compound, space group, system, method, calculated VBM–CBM gap [eV], lab value
SnSiO4, Cmmm, on the lattice of GeSiO4, DFT (PBEsol), 3.86, -
SnCdO2, P4mm, -, rVV10, 0.71, -
WGeO4, Pnna, "+1% equibiaxial strain in (010), other strain components zero", HSE06@PBE, 2.51, -
α-Co, P63/mmc, (0001)-plane biaxial strain: +0.8%, WC, 0.00, "unstrained Co (P63/mmc): band gap = 0 eV (a metal, no gap)"
MoW3S8, Imm2, (010)-plane biaxial strain: +1.5%, GFN1-xTB (tight binding), 1.11, "Mo0.25W0.75S2 (alloy, P63/mmc): band gap = 2.27 eV (1 layer, 300 K, scanning tunnelling spectroscopy)"
Al2GaAs2P, P3m1, -, PBEsol+D3(BJ), 1.19, -
SnGeSi2O8, P1, (001)-plane biaxial strain: +1.5%, HSE06@PBE, 4.89, -
SnHfSr2O6, P4/mmm, -, HSE06@PBE, 4.44, -